DFT results

RbLiSe2 (P63/mmc, hexagonal) was studied in r2SCAN meta-GGA (remark: doubtful: it includes the strain energy of another functional's geometry), where its formation energy equals -0.86 eV/atom.

A freestanding sheet of VS2 (two monolayers stacked with a 180° twist, sulfur above vanadium) was studied in PBE+D3(BJ), where its work function equals 5.96 eV.

Within r2SCAN+D3(BJ), a freestanding sheet of Sb2SeTe2 (remark: doubtful: it includes the strain energy of another functional's geometry) is found to have a formation energy of -0.09 eV/atom.

A freestanding sheet of C (bilayer, parallel stacking, C over C) was studied in HSE06 hybrid DFT (remark: doubtful: it includes the strain energy of another functional's geometry), where its binding energy of the two layers equals -0.049 J/m².

Within SevenNet-l3i5 (machine-learned potential), ZrWN2 (P-6m2, hexagonal) ((2,2) superlattice) is found to have a formation energy of -0.73 eV/atom.

A freestanding sheet of NbSSe (two monolayers stacked with a 180° twist, selenium above sulfur) was studied in r2SCAN meta-GGA (remark: doubtful), where its work function equals 5.99 eV.

Within DFT (PBEsol), CoNiAsP (P-3m1) (2 + 2 superlattice) (remark: doubtful: it includes the strain energy of another functional's geometry) is found to have a formation energy of -0.42 eV/atom.

Within revPBE+D3(BJ), a sheet of Bi2S3 (two layers, parallel, S over a deeper S) is found to have a calculated smallest direct gap of 0.780 eV.

1T-TiSe2 (P-3m1, trigonal) was studied in rev-vdW-DF2 (remark: doubtful), where its density of states within about 0.4 eV of the Fermi level equals 0.317 states/eV per atom.

A freestanding sheet of LaLuGeI2 was studied in PBE+D3(BJ) (remark: doubtful), where its electron affinity equals 4.27 eV.

Within SevenNet-0 (machine-learned potential), MnCoAs2P2 (P2, monoclinic) ((2,2) superlattice) (remark: doubtful: it relaxed to a cell whose proportions differ from the given one's by over 8%) is found to have a volume of 14.5 Å³/atom.

CoNiSi4 (R-3m, rhombohedral) was studied in MACE-MPA-0 (machine-learned potential), where its volume equals 13.1 Å³/atom.

A freestanding sheet of GeBi2Te4 (bilayer, 180° twist, Te above subsurface Te) was studied in DFT (PBE), where its calculated smallest direct gap equals 0.763 eV.

Cs2AgBi (Cmcm, orthorhombic) was studied in PBE+D3 (remark: doubtful: it includes the strain energy of another functional's geometry), where its formation energy equals -0.31 eV/atom.

Within DFT (PBEsol), CsVI3 (P63/mmc, hexagonal) is found to have a volume of 37.6 Å³/atom. Experiment gives it a volume of 38.72 Å³/atom (diffraction).

Within DFT-LDA, a freestanding sheet of BiSbTe3 (two monolayers stacked with a 180° twist, tellurium above bismuth) (remark: doubtful) is found to have an electron affinity of 4.68 eV.

Within PET-MAD-S 1.6 (machine-learned potential), Cu2ZnSnSe2S2 (P-4) (2 + 2 superlattice) is found to have a formation energy of -0.54 eV/atom.

Ni2GaAl (P4/mmm, tetragonal) was studied in DFT (PBE), where its formation energy equals -0.51 eV/atom.

Within r2SCAN+rVV10, a freestanding sheet of Ga2TeSe (two monolayers in the same orientation, tellurium above gallium) (remark: doubtful) is found to have an electron affinity of 4.50 eV.

Within DFT (PBE), TiMoSiGe (P-6m2, hexagonal) ((2,2) superlattice) is found to have a formation energy of -0.30 eV/atom.

Within PBE+D3(BJ), a freestanding sheet of Sb2Se3 (bilayer, 180° twist, Se above subsurface Se) is found to have an ionization potential of 5.15 eV.

Within DFT (PBE), ZrScRu6C2 (P4/mmm) (1 + 1 superlattice) is found to have a formation energy of -0.34 eV/atom.

Within optB88-vdW, AlInGa2As4 (P-4m2, tetragonal) ((2,2) superlattice) is found to have an electron effective mass of 0.03 m_e.

A sheet of WS2 was studied in HSE06@PBE (remark: doubtful: the step to a band edge, which was taken from another method's bands, may not hold here), where its calculated band gap equals 2.61 eV.